Calculated properties

[PBEsol ΔSCF, scaled to measurement] double perovskite LuBa2SbO6: estimated lowest 4f→5d absorption energy of Ce³⁺ = 3.26 eV
[r2SCAN+U ΔSCF, scaled to measurement] Sr3Ta2O8 (C2/c): estimated lowest 4f→5d absorption energy of Ce³⁺ = 3.12 eV
[r2SCAN+U ΔSCF, scaled to measurement] rhombohedral SrHfO3 (strontium hafnium oxide) (R-3): estimated lowest 4f→5d absorption energy of Ce³⁺ = 3.62 eV
[r2SCAN+U ΔSCF, scaled to measurement] orthorhombic HgSrSiS4 (Ama2): estimated lowest 4f→5d absorption energy of Ce³⁺ = 3.18 eV